Calculated properties

We ran DFT-r2SCAN on Ge2S5SbSc (P3m1, no. 156) and found that its hole conductivity effective mass (directional harmonic mean) is 0.807 m0.
We ran MACE-MPA-0+D3(BJ) (machine-learned potential) on HfSn3O8 (I-42m) and found that its cell volume per atom is 11.5 Å3/atom.
We ran DFT-PBE on rock-salt gallium nitride and found that its cell volume per atom is 9.8 Å3/atom. In the lab, GaN (P63mc) shows a volume of 11.52 Å³/atom (diffraction).
We ran DFT-PBEsol on the (0001) surface of α-Ga2O3 (R-3c) (4.5 Å film) and found that its ionisation energy is 6.20 eV.
When CaCoFeMg9 (P-6m2, no. 187) is calculated with DFT-PBEsol, the calculated density is 2.476 g/cm^3, the mean nearest-neighbor separation is 2.776 Å, the unit-cell edge length a is 9.442 Å, the c-axis lattice parameter is 3.245 Å, the average distance d_avg from Co to the 9 nearest atoms is 2.700 Å and the average distance d_avg from Fe to the 9 nearest atoms is 2.784 Å.
We ran DFT-PBE on the (11-20) surface of Ga3AlAs3Sb (P3m1) (6.2 Å film) and found that its ionisation energy is 5.13 eV.
We ran DFT-PBEsol on Li substituting for Au in Ti6IrAu (Pm-3) (1 in 4) and found that its substitutional energy is 3.15 eV.
We ran DFT-PBEsol on the (010) surface of Sc2Pt3Si2 (Pbam) (13.0 Å film) and found that its surface energy σ is 2.03 J/m2.
When a Mg dopant on an Ag site in AgLi2Sn (F-43m, no. 216) (1 out of 8) is calculated with DFT-r2SCAN, the unit-cell edge length a is 6.563 Å, the mean distance between the dopant and its 8 nearest neighbours is 2.918 Å and the atomic volume change ΔΩ/Ω0 is 1.331 %.
When a neutral Si-on-Ge antisite defect (next to 1 Ge and 3 Si) in GeSi (Amm2, no. 38) (in-plane biaxial strain of -1.2%, (100) orientation (pseudocubic {110}), 32-atom simulation cell) is calculated with DFT-PBE, the average outward displacement of the defect's nearest neighbors is -0.042 Å and the maximum atomic displacement in the host lattice is 0.044 Å.
When a neutral vacant Ru site in CsCl-type ruthenium aluminide (in the aluminum-rich limit, using a cell of 32 atoms) is calculated with PET-OMAD-S (machine-learned potential), the ΔEf is 0.08 eV.
When NiAsP (Pca21) is calculated with DFT-PBEsol, the cell volume per atom is 14.3 Å3/atom.
We ran DFT-PBE on a Fe dopant on a Co site in ε-cobalt monosilicide (1 out of 16) and found that its unit-cell edge length a is 4.431 Å, its mean distance between the dopant and its 13 nearest neighbours is 2.536 Å and its atomic volume change ΔΩ/Ω0 is 0.146 %.
We ran PBE+D3(BJ) on AlCuH4(100) (Cmmm, no. 65) (film thickness 5.9 Å) (remark: doubtful: it includes the strain energy of another functional's geometry) and found that its surface energy σ is 1.06 J/m2.
When AlO6ScY2 (R3, no. 146) is calculated with DFT-r2SCAN, the unit-cell edge length a is 5.427 Å and the c-axis lattice parameter is 13.51 Å.
When Ge4SiSn(010) (Imm2, no. 44) (8.2 Å film with H-terminated surfaces) is calculated with DFT-HSE06, the EA is 3.24 eV.